First-principles data

At the r²SCAN+D3(BJ) level, ordered In0.75Ga0.25Te in P3m1 shows a V/N of 34.3 Å³/atom.
At the PBEsol level, Sr2RuSnO6 in I4/m (ε_[001] = +0.8%, uniaxial) shows a V/N of 12.7 Å³/atom.
At the rigid-ion Morse (force field) level, Mg2ZnO3 in P3m1 (-1.6% (0001) biaxial strain) shows a V/N of 11.8 Å³/atom.
According to PBE, TaOS in Cmmm (under an applied pressure of 8 GPa) has a V/N of 15.0 Å³/atom.
At the r²SCAN+rVV10 level, In2NiAg2Cu7 in Pmm2 shows a V/N of 13.7 Å³/atom.
At the revPBE level, Ru3NiSi4 in Pm shows a V/N of 13.6 Å³/atom.
According to optB88-vdW, omega-phase Ti (under an applied pressure of 2 GPa) has a V/N of 16.5 Å³/atom. Experimentally, Ti (P63/mmc) at ambient pressure has a volume of 17.64 Å³/atom (diffraction).
According to r2SCAN, K2TaSbO6 in P4/mmm (ε_[110] = +2%, uniaxial) has a V/N of 12.7 Å³/atom.
At the SevenNet-l3i5 (machine-learned potential) level, VRuSi in F-43m shows a V/N of 15.3 Å³/atom.
According to BLYP, PtPdNi2 in C2/m (ε_[100] = -2%, uniaxial) has a V/N of 14.1 Å³/atom.
According to PBE+D3(BJ), W2MoReSe8 in Pm (+2.4% uniaxial strain along [100]) has a V/N of 20.5 Å³/atom.
At the PET-OMat-S (machine-learned potential) level, HfZrTi2O8 in Pm shows a V/N of 19.0 Å³/atom.
According to PBE, Sn3C in Pmn21 has a V/N of 25.9 Å³/atom.
According to PBEsol, CoZn in P-6m2 has a V/N of 11.6 Å³/atom.
According to PBEsol, KY2CuS4 in Cmcm has a V/N of 21.9 Å³/atom. As measured, it has a volume of 22.50 Å³/atom (diffraction).
At the PET-MAD-S 1.6 (machine-learned potential) level, B3 TiC shows a V/N of 13.1 Å³/atom. When TiC (Fm-3m) is measured, the volume is 10.13 Å³/atom (diffraction).
According to PET-MAD-S 1.6 (machine-learned potential), PbSnSe2 in R-3m has a V/N of 28.6 Å³/atom.
According to r2SCAN, TeMoO6 in P4/mbm (at 5 GPa) has a V/N of 12.4 Å³/atom.
At the PBE+D3(BJ) level, Mo2V2S5Se3 in P3m1 (ε_[1-100] = +1.6%, uniaxial) shows a V/N of 18.0 Å³/atom.
According to PBE, ZrSi3C2Ge2 in R3m has a V/N of 15.3 Å³/atom.
At the PBEsol level, Ba2ZrHfO6 in Fm-3m shows a V/N of 14.5 Å³/atom.
At the LDA level, Mo shows a V/N of 15.0 Å³/atom. In the lab, it shows a volume of 15.59 Å³/atom (diffraction).
At the PBE level, Ti3AlC in Pm-3m shows a V/N of 14.6 Å³/atom.
At the PBEsol level, Mn2CoPd in P4/mmm (-2% uniaxial strain along [001]) shows a V/N of 12.8 Å³/atom.
According to PBEsol, Pt2Co2GeSi3 in Pm (-2.4% (001) biaxial strain) has a V/N of 13.2 Å³/atom.
At the PBE level, Hf2ZrTiN4 in Pmm2 (-1% (001) biaxial strain) shows a V/N of 11.2 Å³/atom.
According to PET-OMAD-S (machine-learned potential), ordered InAs0.4Sb0.6 in R3m (under an applied pressure of 0.5 GPa) has a V/N of 31.7 Å³/atom.
At the LDA level, Cu2NiO3 in P42/mmc (ε_[110] = -1.2%, uniaxial) shows a V/N of 10.0 Å³/atom.
According to PBE, CsCl-type CoSi in Pm-3m has a V/N of 10.9 Å³/atom.
According to MACE-MPA-0 (machine-learned potential), alpha-Li3N (+2% (0001) biaxial strain) has a V/N of 11.4 Å³/atom. As measured, unstrained Li3N (P6/mmm) has a volume of 11.36 Å³/atom (diffraction).
According to PBE+D3(BJ), 4H-SnSe2 has a V/N of 25.5 Å³/atom. In experiments on SnSe2 (P-3m1), the volume is 25.74 Å³/atom (diffraction).
According to MACE-MPA-0 (machine-learned potential), WC-type MoP has a V/N of 14.2 Å³/atom. As measured, MoP (P-6m2) has a volume of 14.35 Å³/atom (diffraction).